Computed values

Formula	Space group	Case	Method	Remark	Result	measured
Al₃As₃N₈	Pm	neutral vacancy on the N sublattice (site 4 of 8), calculated in a cell of 28 atoms	DFT (PBE)	-	D(E) averaged from about 0.4 eV below to about 0.4 eV above EF 0.131 states/eV per atom	-
Ta₂NbN₃	P-6	neutral Nb-on-Ta antisite (3-fold site), calculated in a cell of 36 atoms	DFT (LDA)	-	D(E) averaged from about 0.4 eV below to about 0.4 eV above EF 0.127 states/eV per atom	-
GaAl₃P₃As	R3m	(11-20) surface plane, 3.9 Å thick layer	hybrid DFT (HSE06)	-	conduction band minimum below the vacuum level 3.51 eV	-
SnGe₃Te₄	Cm	(010) surface plane, 10.6 Å thick layer	MS2	-	ionization potential 4.66 eV	-
BaSrF₄	Pmn2₁	(100) surface plane, 6.0 Å thick layer	HSE06@PBE	-	theoretical E_gap 7.85 eV	-
IrWO₅	Pm	-	DFT (PBE)	-	magnetization M 0.00 μB/atom	-
GeSiCSn	R3m	(11-20) surface, 3.7 Å film	optB86b-vdW	-	theoretical Eg (direct) 0.962 eV	-
W₂Mo₅	C2/m	(001) surface plane, 10.5 Å thick layer	DFT (PBE)	-	specific surface energy 3.19 J/m2	-
MgV₂O₆	C2/m	(110) surface plane, 13.0 Å thick layer	DFT (PBE)	-	ionization potential 7.43 eV	-
MgTe	Fm-3m	(001) surface, 11.9 Å film	DFT (r2SCAN)	-	conduction band minimum below the vacuum level 3.99 eV	-
Ru2CoCuAl2	Cmmm	(100) surface, 4.1 Å film	WC	-	magnetization M 0.47 μB/atom	-
Sc5InN6	P2/m	neutral Sc vacancy (site 1 of 3), 24-atom cell	DFT (PBE)	doubtful	total spin moment per cell 0.351 μ_B; maximum atom-resolved spin moment 0.088 μ_B	-
fluorite-type CoSi₂	Fm-3m	(110) surface plane, 5.6 Å thick layer	DFT (PBEsol)	-	WF 4.95 eV	CoSi2 (Fm-3m): work function 4.77 eV (photoemission in ultrahigh vacuum)
NaLi₂Sc₃N₃Cl₃	Cm	-	DFT (PBEsol)	doubtful	hole effective mass mh* harmonically averaged over directions 4.714 mₑ	-
MoOS	F-43m	-	DFT (PBE)	-	unit cell dimension a 5.527 Å; ρ 5.664 g/cm³; average nearest-neighbor distance 2.393 Å; shortest interatomic distance d_min 2.393 Å	-
Ag₂AlGaTe₄	I-4	-	WC	-	transverse sound velocity vt of the polycrystalline aggregate 1.653 km/s; elastic Debye temperature θD 178.2 K	-
ZrTiSi₄	F222	neutral Ti-on-Zr antisite, 36-atom supercell, elemental reference states	DFT (PBE)	doubtful: it includes the strain energy of another functional's geometry	defect formation enthalpy ΔHf -0.20 eV	-
Sn₃Ge₅	R3	Al substitutional on Ge (next to 4 Ge), 1/20 substitution	DFT (r2SCAN)	-	D(E) averaged from about 0.4 eV below to about 0.4 eV above EF 0.263 states/eV per atom	-
antifluorite K₂O	Fm-3m	(110) surface plane, 4.5 Å thick layer	DFT (r2SCAN)	-	ionization potential 2.27 eV	-
SnPtS₄	P2/m	atomically thin sheet, thickness of 2 layers	DFT (LDA)	-	theoretical E_gap 1.13 eV	-
In₃GaAl₂Sb₆	P3m1	neutral vacancy on the In sublattice (site 1 of 3), calculated in a cell of 36 atoms	DFT (PBEsol)	doubtful: the moment doesn't fit the electron count, so bands are partly filled on this k-mesh	total spin moment per cell 0.535 μ_B; maximum atom-resolved spin moment 0.032 μ_B	-
Si₂CGe	P-4m2	-	DFT (PBEsol)	-	unit cell dimension a 3.424 Å; unit cell dimension c 5.080 Å	-
Zn3SSe2	Cmc21	(100) surface, 17.6 Å film	PET-OMAD-S+D3(BJ) (machine-learned potential)	-	specific surface energy 0.64 J/m2	-
CdZnSSe	R3m	(11-20) surface plane, 8.0 Å thick layer	DFT (PBE)	-	theoretical E_gap 1.94 eV	Cd0.5Zn0.5S0.5Se0.5 (wurtzite, P63mc): band gap 2.43 eV (film, 300 K, optical transmission)